Q: What does AM05 give for cristobalite-type aluminium orthophosphate (I-4)?
A: The calculated E_g (direct) is 5.824 eV.

Task: estimate the PW91 result for Mn2Ni2N (Cmmm) (at 3 GPa).
Answer: calculated energy band gap 0.00 eV

Task: estimate the EAM (force field) result for FeCo2Ni (P4mm) (remark: without LO-TO splitting).
Answer: top zone-centre optical mode 312 1/cm

Task: estimate the WC result for VCo2Al (Fm-3m).
Answer: density of states N(E) averaged over approximately E_F ± 0.2 eV 0.520 states/eV per atom, ⟨v_F⟩ 2.399 10⁵ m/s, spin polarization ratio near the Fermi energy 85.62 % and maximum spin magnetic moment on a single atom 0.890 μB
As measured, it has an ordered moment of 0.92 μB (for Co).

Task: estimate the PET-MAD-S 1.6 (machine-learned potential) result for Ti3HfCP3 (R3m).
Answer: elastic stiffness c44 135.4 GPa

Q: What does GGA-PBEsol give for Pd4SiGe3 (Pm)?
A: The mass per unit volume is 8.985 g cm⁻³, the mean distance to the closest neighbouring atom is 2.469 Å, the unit-cell edge length a is 5.674 Å, the length of lattice vector b is 3.540 Å, the c-axis lattice parameter is 6.180 Å and the β (conventional cell) is 90.03 °.

Q: What does PBE+D3(BJ) give for HfPtS2Se2 (Pm)?
A: The volume per atom is 20.9 Å3/atom.

Task: estimate the LDA result for InB7N8 (Cmm2).
Answer: CBM effective mass 0.72 m_0

Task: estimate the SevenNet-0+D3(BJ) (machine-learned potential) result for YSc2AlN4 (I-4m2) (+0.75% uniaxial strain along [100]).
Answer: total energy per atom referenced to zero strain 0.547 meV per atom and axial stress under uniaxial loading (tensile positive) 1.998 GPa

Q: What does GGA-PBEsol give for Zr2NbV2Re (C2/m)?
A: The calculated energy band gap is 0.00 eV.

Q: What does r²SCAN give for Cd3HgZnS5 (Cm) (remark: without LO-TO splitting)?
A: The top zone-centre optical mode is 308 1/cm.

Q: What does GGA-PBE give for Nb8C3N5 (Pmmm) (+0.5% biaxial strain in the (001) plane) (remark: doubtful)?
A: The total energy per atom referenced to zero strain is 0.600 meV per atom.

Q: What does HSE06+D3(BJ)-ATM give for tetragonal SrTiO3 (I4/mcm) (+2% uniaxial strain along [001], other dimensions held)?
A: The calculated E_g (direct) is 3.447 eV.
When unstrained SrTiO3 (perovskite, I4/mcm) is measured, the band gap is 3.26 eV (single crystal, 3 K, optical absorption).

Q: What does GGA-PBE give for BaSrFe4Se6 (Amm2) (spins alternating (100) planes)?
A: The calculated energy band gap is 0.00 eV.

Q: What does PBE+D3(BJ) give for wurtzite-derived magnesium germanium nitride (-3% biaxial strain in the (001) plane)?
A: The calculated E_g (direct) is 2.829 eV.
In experiments on MgGeN2 (Pna21), the band gap is 4.28 eV (film, optical transmittance).

Task: estimate the PET-OMAD-S (machine-learned potential) result for AgLiClBr (P3m1) (+3% biaxial strain in the (10-10) plane).
Answer: lowest zone-centre optic mode frequency (negative when imaginary) 39.57 1/cm